Compound; Symmetry; Case; observed; Theory; Remark; Result
GeO2; Pccn; -; GeO2 (P42/mnm): volume = 9.20 Å³/atom (diffraction); r²SCAN; -; mean atomic volume 16.1 A^3/atom
Hf₂O₉Pb₃Ti; Pm; -; -; PW91; doubtful; electron effective mass m* 1.37 m0
BaCaO₆Ti₂; Pmm2; -; -; rigid-ion Morse (force field); doubtful; mean atomic volume 12.1 A^3/atom
matlockite-type bismuth oxyiodide; -; -; smallest direct gap = 1.94 eV (298 K, optical absorption); GW (G0W0@PBE); -; calculated direct gap Eg,dir 2.671 eV
GeTa3C3Sn; R3m; -; -; GGA-PBEsol; -; mean atomic volume 16.0 A^3/atom
NbSe₈W₃; Imm2; +1% isotropic strain within the (010) plane; -; GFN1-xTB (tight binding); -; "mean density of states in a window of roughly ±0.4 eV centred on EF 0.303 states/eV per atom; energy difference ΔE with respect to the unstrained lattice 2.080 meV atom⁻¹; mean in-plane stress (negative in compression) 1.698 GPa"
AgIn; P4/mmm; +1.2% biaxial strain in the (001) plane; -; PET-OMat-S (machine-learned potential); without LO-TO splitting; maximum zone-center phonon frequency (no LO-TO splitting) 113 cm⁻¹
CoNiSi₄; R3̄m; -0.5% isotropic strain within the (101̄0) plane; -; revPBE; -; calculated E_gap 0.00 eV
Ca₂F₈GeSn; P4mm; -; -; r2SCAN+rVV10; -; mean atomic volume 13.7 A^3/atom
C₃Ge₃PbSi₅; P3m1; -; -; GFN1-xTB (tight binding); -; bulk modulus B 104 GPa
GeO₈Si₂Sn; Pmmm; -; -; optB86b-vdW; doubtful: it includes the strain energy of another functional's geometry; ΔHf -2.19 eV atom⁻¹
SnGe; C2/m; +3% biaxial strain in the (010) plane; -; GGA-PBEsol; doubtful; average Fermi velocity 9.476 10⁵ m/s
GeHfO₇Y₂; Cm; -; -; GGA-PBEsol; -; "shortest Ge nearest-neighbour distance 1.748 angstrom; d_max from Ge to its first coordination shell 1.799 angstrom"
monoclinic niobium ditelluride; -; -; -; r2SCAN+D3(BJ)+SOC; -; density of states at the Fermi level 0.376 states/eV per atom
S₄SnW; P3m1; -; -; PET-MAD-S 1.6 (machine-learned potential); doubtful: it includes the strain energy of another functional's geometry; ΔHf -0.49 eV atom⁻¹
CaNb₂O₆Pb; P4/mmm; -; -; MACE-MPA-0 (machine-learned potential); -; "C44 28.49 GPa; ν (Hill average) 0.365; polycrystalline P-wave velocity 6.056 km s⁻¹; speed of sound (shear waves, polycrystal) 2.789 km s⁻¹; θD from the mean sound velocity 393.1 K"
LuScSi2O7; C2; -3% biaxial strain in the (001) plane; -; GGA-PBEsol; doubtful; orientationally averaged effective hole mass (harmonic average) 3.008 m0
Cu₄NaSe₃; P4/mmm; -; -; PET-OMAD-S (machine-learned potential); without LO-TO splitting; maximum zone-center phonon frequency (no LO-TO splitting) 199 cm⁻¹
Co3Ni3P2As4; Cm; -; -; GGA-PBEsol; -; "length of lattice vector a 18.35 angstrom; lattice constant b 3.386 angstrom; lattice constant c 4.975 angstrom; ρ 7.676 g cm⁻³; average nearest-neighbour interatomic distance 2.238 angstrom; β angle of the conventional unit cell 90.14 deg"
Cl₅InLi₂; I4/m; -; -; HSE06@PBE; -; calculated direct gap Eg,dir 4.278 eV
rock-salt LiCl; Fm-3m; +2% biaxial strain in the (001) plane; -; r²SCAN; -; electron effective mass m* 0.47 m0
F₈SbTa; P2/m; -; -; SevenNet-0+D3(BJ) (machine-learned potential); without LO-TO splitting; maximum zone-center phonon frequency (no LO-TO splitting) 681 cm⁻¹
C₃TaTi₂; P6̄m2; -; -; GGA-PBEsol; -; mean atomic volume 12.2 A^3/atom
Ba3TaTi2O9; Cmmm; -0.5% uniaxial strain along [001]; -; GGA-PBEsol; -; mean atomic volume 12.9 A^3/atom